Task: estimate the LDA result for Cd2Zn2S3Te (R3m).
Answer: calculated band gap 0.00 eV

Q: What does PBE0 give for K2NiF4-type Rb$_{2}$MgF$_{4}$ (I4/mmm)?
A: The calculated band gap is 9.24 eV.

Task: estimate the HSE06 result for tetragonal ordered LiBr$_{0.2}$I$_{0.8}$ (I4/mmm).
Answer: calculated band gap 5.25 eV

Task: estimate the LDA result for β-TiBr3 (P63/mcm).
Answer: calculated band gap 0.00 eV

Task: estimate the HSEsol result for monoclinic PbSiGe$_{2}$ (C2/m).
Answer: calculated band gap 0.00 eV

Task: estimate the PBEsol result for NaBiTi2O6 (P4mm).
Answer: calculated band gap 2.37 eV
When Bi0.5Na0.5TiO3 (rhombohedral perovskite, R3c) is measured, the band gap is 3.3 eV.

Q: What does HISS give for orthorhombic MgHf$_{2}$O$_{5}$ (Cmcm)?
A: The calculated band gap is 7.30 eV.

Q: What does PBEsol+D3(BJ) give for hexagonal CaCuP (P6$_{3}$/mmc)?
A: The calculated band gap is 0.00 eV.
In experiments on CaCuP (hexagonal, planar Cu-P sheets, P63/mmc), the band gap is 0.9 eV (film, optical transmission and reflection).

Q: What does PBEsol give for tetragonal KCuI$_{2}$ (I$\bar{4}$2d) (remark: doubtful: it relaxed to a cell whose proportions differ from the given one's by over 8%)?
A: The calculated band gap is 1.44 eV.

Q: What does HSE06 give for Ag2BiGaO4 (P-3m1)?
A: The calculated band gap is 1.49 eV.

Task: estimate the TPSSh result for orthorhombic YAl$_{3}$N$_{4}$ (Pmm2).
Answer: calculated band gap 2.65 eV

Task: estimate the HSE12 result for tetragonal SrCa$_{2}$NSb (P4/mmm).
Answer: calculated band gap 1.22 eV